DFT results

Calculations on Al2Si2O7(001) [C2/c, no. 15] (13.2-Å-thick slab) with PBE0@PBE yield an ionisation energy of 8.32 eV.
Calculations on MgZnSe2(11-20) [R3m, no. 160] (16.6-Å-thick slab) with PET-OMAD-S+D3(BJ) (machine-learned potential) yield a surface energy of 0.65 J/m².
With HSEsol, we obtain for zinc at the sodium position (Zn_Na) in sodium metasilicate (Na2SiO3) [Cmc21, no. 36] (12.5% Zn doping) a calculated widest band gap in the vicinity of the Fermi level of 4.226 eV and a calculated highest occupied to lowest unoccupied eigenvalue gap of 0.000 eV.
With RPBE, we obtain for Cu2HfP2(0001) [P-3m1, no. 164] (12.1-Å-thick slab) a work function Φ of 4.29 eV.
Calculations on boron at the carbon position (B_C) in CuC2N2S2 [P-1, no. 2] (25% B doping) with PBE+D3(BJ) (remark: doubtful: the average over energy may be far from the value at the Fermi level itself, and can even change the other way) yield an electronic DOS in a window of about ±0.4 eV centered on the Fermi energy of 0.358 states/eV per atom.
With PBE+D3(BJ), we obtain for ZrTe2 [P-3m1] a cell parameter a of 3.877 Å and a c of 6.539 Å. As measured, ZrTe2 (P-3m1) has a = 3.945, c = 6.624 Å.
Calculations on NbWMo2(010) [Cmm2, no. 35] (6.8-Å-thick slab) with DFT-r2SCAN yield a surface energy of 3.09 J/m².
With HSE06+D3(BJ), we obtain for C substituting for N in Li4NH [C2/c] (1 in 4) a calculated highest occupied to lowest unoccupied eigenvalue gap of 1.056 eV, a net spin magnetic moment per cell of 1 μ_B and a maximum site-projected spin moment of 0.457 μ_B.
Calculations on a neutral vacancy on the gallium sublattice (V_Ga) (site 5 of 5) in InGa5N6 [Cm, no. 8] (supercell of 36 atoms) with PBEsol+D3(BJ) yield a net spin magnetic moment per cell of 3 μ_B and a maximum site-projected spin moment of 0.231 μ_B.
With PET-OMat-S (machine-learned potential), we obtain for a neutral vacancy on the tellurium sublattice (V_Te) in silver aluminium telluride (AgAlTe2) [R-3m, no. 166] (28 atoms per supercell, pure elements as reference) a defect formation energy of 0.86 eV.
With PET-OMat-S (machine-learned potential), we obtain for rutile vanadium dioxide (remark: doubtful: it relaxed to a cell whose proportions differ from the given one's by over 8%) a volume of 10.3 A^3/atom. When it is measured, the volume is 9.77 Å³/atom (diffraction).
Calculations on SrIn2P2(11-20) [P63/mmc, no. 194] (6.2-Å-thick slab) with PET-MAD-S 1.6+D3(BJ) (machine-learned potential) yield a surface energy of 1.00 J/m².
Calculations on PtNiSi2(010) [Pmc21, no. 26] (5.9-Å-thick slab) with DFT (LDA) yield an electronic DOS in a window of about ±0.2 eV centered on the Fermi energy of 0.626 states/eV per atom.
Calculations on a neutral vacancy on the titanium sublattice (V_Ti) (site 3 of 3) in Ba2SrTi3O9 [P4mm, no. 99] (30 atoms per supercell, pure elements as reference) with DFT-PBEsol yield a defect formation energy of 14.53 eV.
Calculations on TiCrC2(11-20) [R-3m, no. 166] (7.3-Å-thick slab) with DFT-PBEsol (remark: doubtful) yield a work function Φ of 4.43 eV.
Calculations on InGaTe2(11-20) [R-3m, no. 166] (4.2-Å-thick slab) with PW91 yield an electron affinity of 4.58 eV.
With DFT-PBE, we obtain for LaBr2Cl [Pm, no. 6] a volume of 30.5 A^3/atom.
Calculations on the (001) surface of ZrS2 [P21/c] (6.2 Å film) with HSE06@PBE yield a calculated bandgap of 2.18 eV. As measured, bulk ZrS2 (P-3m1) has a band gap of 1.82 eV.
With PET-OMat-S (machine-learned potential), we obtain for CoPdNi4Si12 [Cmmm, no. 65] a K0 of 150 GPa.
With DFT-PBE, we obtain for a (001)-oriented surface of cesium triiodide (CsI3) [Pnma, no. 62] (5.2-Å-thick slab) a mean NN distance of 3.180 Å, a separation of the film's two opposite outermost atomic planes of 5.462 Å and a shortest interatomic distance of 2.886 Å.
Calculations on Ni3Sn2Bi2(001) [C2/m, no. 12] (10.5-Å-thick slab) with DFT-r2SCAN yield a surface energy of 0.43 J/m².
Calculations on rubidium bromide (RbBr) [Immm, no. 71] (with +3% equibiaxial strain applied parallel to (110)) with DFT-PBE yield a cell parameter a of 4.851 Å, a lattice parameter b of 5.112 Å and a c of 7.229 Å.
With DFT (LDA), we obtain for L10 NiFe(101) (6.2-Å-thick slab) a work function Φ of 5.03 eV.
Calculations on phosphorus at the nitrogen position (P_N) in Ti2CN [R-3m, no. 166] (25% P doping) with DFT-PBEsol yield an electronic DOS in a window of about ±0.4 eV centered on the Fermi energy of 0.342 states/eV per atom.
Calculations on lead on a lattice site (Pb_Sn) in bct tin [I4/mmm, no. 139] (3.12% Pb doping) with DFT-r2SCAN yield an electronic DOS in a window of about ±0.4 eV centered on the Fermi energy of 0.531 states/eV per atom.
Calculations on TaNbC(11-20) [P3m1, no. 156] (6.2-Å-thick slab) with DFT-PBEsol yield a mean NN distance of 2.103 Å, a separation of the film's two opposite outermost atomic planes of 4.539 Å and a shortest interatomic distance of 2.071 Å.
With DFT-PBEsol, we obtain for NaLi4ReO6 [C2, no. 5] a formation energy per atom of -1.95 eV atom⁻¹.
Calculations on MnFe2CoNi2 [P2/m] with DFT-PBE yield a shortest interatomic distance of 2.449 Å.
Calculations on a neutral vacancy on the barium sublattice (V_Ba) in BaAl4 [I4/mmm, no. 139] (25-atom supercell at +1.5% equibiaxial strain parallel to (001), Al-rich growth conditions) with DFT (LDA) yield a defect formation energy of 2.08 eV.
With DFT (LDA), we obtain for chromium at the iron position (Cr_Fe) in MnFePtNi [P4mm, no. 99] (site fraction 1/8) an electronic DOS in a window of about ±0.4 eV centered on the Fermi energy of 0.994 states/eV per atom, an electron spin polarization in an energy window around EF of -4.96 %, a net spin magnetic moment per cell of 1.148 μ_B and a maximum site-projected spin moment of 2.854 μ_B.
With DFT-PBEsol, we obtain for the (001) surface of NiSbSe [P213] (6.0 Å film) a work function Φ of 4.59 eV.
Calculations on Nb3B2(100) [P4/mbm, no. 127] (9.3-Å-thick slab) with DFT-PBE yield a calculated bandgap of 0.00 eV. Measurements on bulk Nb3B2 (P4/mbm) find a band gap of 0 eV (metallic, no gap).